Crystal  Space group  Functional  Result  experiment
rock salt CaTe  -  LAK  volume 33.5 Å³/atom  volume = 31.93 Å³/atom (diffraction)
TlCl  Fm-3m  TASK  hole mass (harmonic mean over directions) 0.542 m_e  TlCl (CsCl structure, Pm-3m): hole mass = 0.98 m_e (along perpendicular, polaron mass, X point)